* SiGe (space group P$\bar{6}$m2, no. 187), -1.6% uniaxial strain along [11-20]: DFT (PBE) (remark: without LO-TO splitting) highest Γ-point phonon frequency 476 cm⁻¹ [experiment: Si0.5Ge0.5 (diamond-type random alloy, Fd-3m): highest zone-centre phonon 490 cm⁻¹ (film, 300 K, Raman scattering)]
* NbMoPt$_2$ (space group Pm, no. 6), +2% biaxial strain in the (001) plane: DFT (PBEsol) mean atomic volume 15.8 Å3/atom
* Cu$_2$GaAlO$_4$ (space group P$\bar{3}$m1, no. 164), +1% uniaxial strain along [11-20], other dimensions held: DFT (PBEsol) lowest optical-branch frequency at the BZ center (negative for an imaginary mode) 61.33 cm⁻¹, ⟨ε$_∞$⟩ 5.760, orientationally averaged refractive index in the long-wavelength limit 2.400
* Zn$_6$TeSe$_5$ (space group R32, no. 155): MACE-MPA-0 (machine-learned potential) mean atomic volume 20.3 Å3/atom
* Li3NbTe3S (space group R3m): DFT (PBE) (remark: without LO-TO splitting) highest Γ-point phonon frequency 442 cm⁻¹
* GeSi$_5$C$_5$Sn (space group R3, no. 146), +1% biaxial strain in the (0001) plane: DFT (PBEsol) electron band mass 0.33 m_e
* MgZnSe$_2$ (space group R3m, no. 160): r2SCAN meta-GGA electron band mass 0.16 m_e
* Ti$_2$TaNbAl$_{12}$ (space group Pmmm, no. 47), +2% uniaxial strain along [100]: r2SCAN meta-GGA density of states N(E) averaged over approximately E$_F$ ± 0.4 eV 0.295 states/eV per atom, ΔE vs. the undeformed cell 3.870 meV atom⁻¹, applied uniaxial stress (σ > 0 for tension) 3.923 GPa
* La$_2$ScCr (space group Pmm2, no. 25): DFT-LDA volumetric mass density 6.492 g/cm³, mean distance to the closest neighbouring atom 3.054 angstrom, unit-cell parameter a 3.281 angstrom, unit-cell parameter b 5.024 angstrom, unit cell dimension c 5.815 angstrom, mean distance between the chromium site and the 12 closest atoms 3.212 angstrom
* AgFeHf$_2$F$_{11}$ (space group C2/m, no. 12): PBE+U unit-cell parameter a 9.382 angstrom, unit-cell parameter b 6.993 angstrom, unit cell dimension c 7.781 angstrom, angle β between the conventional lattice vectors a and c 115.6 °
* Pb$_2$ZrTiO$_6$ (lead zirconate titanate 50/50) (space group P4mm, no. 99): DFT (PBE) mean atomic volume 14.2 Å3/atom
* MnNi3 (space group Pmmm): WC (remark: doubtful: it includes the strain energy of another functional's geometry) E$_{form}$ 0.00 eV per atom
* Fe$_4$V$_2$O$_9$ (space group P2$_1$/c, no. 14): PBE+U E$_{form}$ -1.81 eV per atom
* NbW2 (space group I4/mmm), -0.8% biaxial strain in the (001) plane: PET-MAD-S 1.6 (machine-learned potential) (remark: without LO-TO splitting) highest Γ-point phonon frequency 230 cm⁻¹
* GeSc$_3$SbSe$_7$ (space group P3m1, no. 156): DFT (PBEsol) calculated E$_g$^dir 0.905 eV
* B4AlNP4 (space group R3m): r2SCAN meta-GGA calculated energy band gap 1.39 eV